Computed values

According to vdW-DF, Ni2Al (P-3m1) has a calculated band gap of 0.0 eV.
At the PBEsol level, Co2PtNi (Cmmm) (uniaxial ε_[001] = -2.25%, ε⊥ = 0) shows a net magnetic moment μ of 1.1 Bohr magnetons per atom.
In the lab, Ge2SSe (alloy, Pnma) shows a band gap of 1.28 eV (optical absorption). At the LDA level, Ge2SSe (Amm2) shows a calculated band gap of 0.6 eV.
At the PBEsol level, VGeSi (Fdd2) shows a V/N of 13 Å³/atom.